DFT results

Formula  Space group  Case  Functional  Remark  Result  observed
Al2Ga2SbAs3  Pmm2  +1.5% biaxial strain in the (001) plane  DD-RSH-CAM  -  calculated band-gap energy 1.2 eV  -
Ti$_{6}$SiSn$_{2}$  P$\bar{6}$2m, hexagonal  -  PET-MAD-S 1.6 (machine-learned potential)  -  minimum optical phonon frequency ω$_{min}$ at the Γ point (imaginary modes negative) 110.5 cm^-1  -
Mg$_{2}$InAl$_{3}$O$_{8}$  R$\bar{3}$m, rhombohedral  -  PBEsol  -  B$_{0}$ 172 GPa  -
Hf4Nb4AlIn  Cmmm  -  HSE06  -  average volume per atom 20 Å3/atom  -
BaMg2S3  Immm  -  r2SCAN  -  average volume per atom 23 Å3/atom  -
RbNaZnSe$_{2}$  I$\bar{4}$m2, tetragonal  -  PBEsol  -  electron effective mass 0.17 m₀  -
CdB2SiO6  R-3  -  PBEsol  -  B$_{0}$ 171 GPa  -
TiSnTe$_{2}$Se$_{2}$  C2, monoclinic  -  r2SCAN  -  average volume per atom 34 Å3/atom  -
ZnAlPSe  R3m, rhombohedral  -  r2SCAN  -  electron effective mass 0.36 m₀  -
Si2N2O  Cmc21  +1.6% biaxial strain in the (100) plane  r2SCAN  -  maximum first-shell bond length around silicon 1.740 Å; (100) out-of-plane strain -0.708 %  -
Hf$_{2}$Mn$_{3}$Fe  R$\bar{3}$m, rhombohedral  -  optB86b-vdW  -  D(E) averaged from about 0.2 eV below to about 0.2 eV above E$_{F}$ 0.975 states/eV per atom; degree of spin polarisation around E$_{F}$ 4.68 %; highest spin moment of any atom 1.437 μB  -
SrHgSi  P6$_{3}$/mmc, hexagonal  -  HSE06  -  calculated band-gap energy 0.0 eV  -
Ba$_{5}$Bi$_{2}$O$_{2}$  P4/mmm, tetragonal  -  WC  doubtful: the gap is so narrow that the bands may be inverted  electron effective mass 0.14 m₀  -
RbSrMg$_{4}$  F$\bar{4}$3m, cubic  -  PBEsol  -  average volume per atom 33 Å3/atom  -
Mg2SeTe  R3m  -  LAK  -  calculated E$_{g}$^dir 2.559 eV  -
BaZn$_{2}$Pb$_{3}$S$_{6}$  C2/m, monoclinic  -  MS0  doubtful: it includes the strain energy of another functional's geometry  E$_{f}$ -0.7 eV atom⁻¹  -
SrSnSe$_{2}$  R$\bar{3}$m, rhombohedral  -  r2SCAN  -  minimum optical phonon frequency ω$_{min}$ at the Γ point (imaginary modes negative) 38.37 cm^-1  -
SrMn$_{2}$NAs  Cmcm, orthorhombic  in the CaMn$_{2}$NAs lattice  optB88-vdW  -  highest spin moment of any atom 1.973 μB  -
Sc$_{3}$In$_{2}$GaN$_{6}$  Amm2, orthorhombic  -  DD-r2SCANH+SOC  -  calculated band-gap energy 2.0 eV  -
Ca$_{2}$FeO$_{3}$  Immm, orthorhombic  in the Sr$_{2}$FeO$_{3}$ lattice  r2SCAN+SOC  -  magnetic moment 0.6 μB/atom  -
gallium(II) telluride  R$\bar{3}$m, rhombohedral  +1.5% [11$\bar{2}$0] uniaxial strain  r2SCAN+D3(BJ)  -  average volume per atom 31 Å3/atom  unstrained GaTe (C2/m): volume = 29.94 Å³/atom (diffraction)
ScAlN$_{2}$  P4/nmm, tetragonal  -  HSE06  -  average volume per atom 10 Å3/atom  -
In$_{4}$BAs$_{5}$  R3m, rhombohedral  -  PET-OMat-S (machine-learned potential)  -  average volume per atom 27 Å3/atom  -
MgLaAg$_{2}$Cu$_{2}$  P$\bar{3}$m1, trigonal  -  PBEsol  -  B$_{0}$ 79 GPa  -